Formula & Symmetry & Case & Method & Remark & Result & experimental value \\
\hline
UPt2 & Cmcm & - & PBEsol+SOC & doubtful & D(E) averaged from about 0.2 eV below to about 0.2 eV above E$_{F}$ 1.882 states/eV per atom; largest on-site spin moment 0.718 Bohr magnetons; maximum absolute m$_{orb}$ over all atomic sites 1.167 Bohr magnetons & - \\
Sr$_{2}$Au$_{3}$Ag$_{4}$ & Fmmm & under uniaxial strain of +0.75% in the [001] direction & HSE & - & D(E) averaged from about 0.2 eV below to about 0.2 eV above E$_{F}$ 0.299 states/eV per atom; E(ε) − E(0) 0.341 meV/atom; uniaxial stress (tension positive) 0.533 GPa & - \\
MnGa4 & Im-3m & +3% shear strain between [110] and [001] & v2-sregTM & not the ground state & D(E) averaged from about 0.2 eV below to about 0.2 eV above E$_{F}$ 0.309 states/eV per atom; spin polarization around the Fermi energy 56.37 %; largest on-site spin moment 0.894 Bohr magnetons & unstrained MnGa4 (cubic PtHg4 type, Im-3m): ordered moment 0.8 μB (for Mn, 1.5 K, neutron powder diffraction) \\
Sr2Au3AlPb4 & P-4m2 & on the lattice of Sr2Au3AlGe4 & rSCAN & - & D(E) averaged from about 0.2 eV below to about 0.2 eV above E$_{F}$ 0.313 states/eV per atom & - \\
Hf$_{4}$ZrBN$_{4}$ & I4/m & - & GGA-PBEsol & - & D(E) averaged from about 0.2 eV below to about 0.2 eV above E$_{F}$ 0.249 states/eV per atom & - \\
Sn2TiS4Se2 & C2/m & - & rVV10 & - & D(E) averaged from about 0.2 eV below to about 0.2 eV above E$_{F}$ 0.231 states/eV per atom & - \\
D019 WIr$_{3}$ & - & +1.6% biaxial strain parallel to (11$\bar{2}$0) & MS2 & - & D(E) averaged from about 0.2 eV below to about 0.2 eV above E$_{F}$ 0.552 states/eV per atom & - \\
Ti$_{3}$Fe$_{2}$Pd & P4/mmm & +1% biaxial strain parallel to (001) & GGA-PBEsol & - & D(E) averaged from about 0.2 eV below to about 0.2 eV above E$_{F}$ 0.767 states/eV per atom; E(ε) − E(0) 2.534 meV/atom; direction-averaged in-plane stress σ$_{ip}$ (positive for tension) 2.675 GPa & - \\
ZrNi$_{5}$Ag$_{2}$ & I4/mmm & - & r²SCAN & - & D(E) averaged from about 0.2 eV below to about 0.2 eV above E$_{F}$ 0.591 states/eV per atom & - \\
TiCo7 & P-6m2 & - & WC & doubtful & D(E) averaged from about 0.2 eV below to about 0.2 eV above E$_{F}$ 1.079 states/eV per atom; spin polarization around the Fermi energy -54.77 %; largest on-site spin moment 1.424 Bohr magnetons & - \\
TaNi$_{2}$ & Cmmm & - & WC & - & D(E) averaged from about 0.2 eV below to about 0.2 eV above E$_{F}$ 1.193 states/eV per atom & - \\
CsHfCl$_{3}$ & P6$_{3}$/mmc & - & LDA & doubtful & D(E) averaged from about 0.2 eV below to about 0.2 eV above E$_{F}$ 0.516 states/eV per atom & - \\
Hf3TaSn2 & P-3m1 & - & r²SCAN & - & D(E) averaged from about 0.2 eV below to about 0.2 eV above E$_{F}$ 0.456 states/eV per atom; G$_{VRH}$ 45.49 GPa; E$_{Hill}$ 122.7 GPa; C11 209.4 GPa; C12 112.6 GPa; C13 81.34 GPa & - \\
Al$_{3}$PBi$_{2}$ & P4/mmm & - & HISS & - & D(E) averaged from about 0.2 eV below to about 0.2 eV above E$_{F}$ 0.348 states/eV per atom & - \\
RhCu$_{5}$ & P2/m & - & GGA-PBEsol & - & D(E) averaged from about 0.2 eV below to about 0.2 eV above E$_{F}$ 0.593 states/eV per atom; G$_{VRH}$ 63.84 GPa; E$_{Hill}$ 171.9 GPa; largest on-site spin moment 0.080 Bohr magnetons; polycrystalline Poisson's ratio ν (Hill average) 0.346; polycrystalline P-wave velocity 5.241 km/s & - \\
Y$_{2}$Sc$_{2}$BiSe$_{3}$ & Cmmm & at the lattice parameters of Y$_{2}$Sc$_{2}$BiTe$_{3}$ & GGA-PBEsol & - & D(E) averaged from about 0.2 eV below to about 0.2 eV above E$_{F}$ 0.590 states/eV per atom & - \\
Ag2O & R-3m & +2.4% biaxial strain in the (0001) plane & vdW-DF2 & - & D(E) averaged from about 0.2 eV below to about 0.2 eV above E$_{F}$ 0.731 states/eV per atom; E(ε) − E(0) 1.815 meV/atom; direction-averaged in-plane stress σ$_{ip}$ (positive for tension) 0.968 GPa & - \\
TiCoPtAl & Pmma & uniaxial ε_[010] = +1.5%, ε$_{⊥}$ = 0 & r2SCAN-L & - & D(E) averaged from about 0.2 eV below to about 0.2 eV above E$_{F}$ 0.706 states/eV per atom & - \\
EuCa$_{6}$ & R$\bar{3}$ & +1.2% biaxial strain parallel to (0001) & r²SCAN & doubtful: the average over energy may be far from the value at the Fermi level itself, and can even change the other way & D(E) averaged from about 0.2 eV below to about 0.2 eV above E$_{F}$ 1.161 states/eV per atom & - \\
Ba2RhPdSn4 & Amm2 & at 1.5 GPa & LDA & - & D(E) averaged from about 0.2 eV below to about 0.2 eV above E$_{F}$ 0.448 states/eV per atom & - \\
Ag$_{5}$Cu$_{3}$ & P2/m & +0.8% biaxial strain parallel to (001) & LDA & - & D(E) averaged from about 0.2 eV below to about 0.2 eV above E$_{F}$ 0.312 states/eV per atom & - \\
Ni$_{3}$Sn$_{4}$ & P$\bar{3}$m1 & - & r²SCAN & doubtful: the average over energy may be far from the value at the Fermi level itself, and can even change the other way & D(E) averaged from about 0.2 eV below to about 0.2 eV above E$_{F}$ 0.456 states/eV per atom & - \\
Sr2Ag2PtO2Se2 & I4/mmm & - & PBEsol+U & - & D(E) averaged from about 0.2 eV below to about 0.2 eV above E$_{F}$ 0.421 states/eV per atom & - \\
P & I4/mmm & - & rev-vdW-DF2 & - & D(E) averaged from about 0.2 eV below to about 0.2 eV above E$_{F}$ 0.607 states/eV per atom & - \\
IrCuC$_{4}$ & Cmmm & - & PBEsol+SOC & - & D(E) averaged from about 0.2 eV below to about 0.2 eV above E$_{F}$ 0.503 states/eV per atom & - \\
PbGe$_{3}$Se$_{6}$ & Pm & - & MVS & - & D(E) averaged from about 0.2 eV below to about 0.2 eV above E$_{F}$ 0.278 states/eV per atom & - \\
NbMoInC & P-3m1 & - & GGA-PBEsol & - & D(E) averaged from about 0.2 eV below to about 0.2 eV above E$_{F}$ 0.519 states/eV per atom; G$_{VRH}$ 97.62 GPa; E$_{Hill}$ 247.5 GPa; C11 292.9 GPa; C12 92.87 GPa; C13 132.7 GPa & - \\
WMn$_{2}$GaB$_{4}$ & Pmmm & - & r²SCAN & - & D(E) averaged from about 0.2 eV below to about 0.2 eV above E$_{F}$ 0.422 states/eV per atom; spin polarization around the Fermi energy -41.23 %; largest on-site spin moment 2.175 Bohr magnetons & - \\
Y$_{3}$Rh$_{2}$AuIn$_{3}$ & P$\bar{6}$2m & - & WC & - & D(E) averaged from about 0.2 eV below to about 0.2 eV above E$_{F}$ 0.647 states/eV per atom & - \\
AuPTe & Cm & under uniaxial strain of -1.2% in the [010] direction & HSE & - & D(E) averaged from about 0.2 eV below to about 0.2 eV above E$_{F}$ 0.214 states/eV per atom & - \\
Mg$_{4}$CuGa & I422 & P = 4 GPa & HSE & - & D(E) averaged from about 0.2 eV below to about 0.2 eV above E$_{F}$ 0.315 states/eV per atom & - \\
InGa$_{4}$N$_{3}$Sb$_{2}$ & Imm2 & - & LDA & - & D(E) averaged from about 0.2 eV below to about 0.2 eV above E$_{F}$ 0.307 states/eV per atom & - \\